compound, symmetry, case, functional, remark, result, expt.
LaP5 (lanthanum pentaphosphide), "P21/m, #11", -1.5% (001) biaxial strain, PBEsol, doubtful: this method may have relaxed the cell to another structure than the given one, lattice constant a 4.562 Å; lattice constant b 9.464 Å; lattice constant c 5.671 Å; density 4.212 g/cm³; mean distance to the nearest neighbour 2.313 Å; shortest distance from La to its first shell of neighbours 2.885 Å, "LaP5 (P21/m): a = 4.885, b = 9.673, c = 5.577 Å (diffraction, on the paper's own axes)"
beta-LiVAsO5, -, uniaxial strain ∥ [100]: -0.75%, PBE, -, "largest spin moment on one atom 0.957 μB; energy relative to the unstrained cell 0.182 meV/atom; uniaxial stress, positive in tension -0.397 GPa", -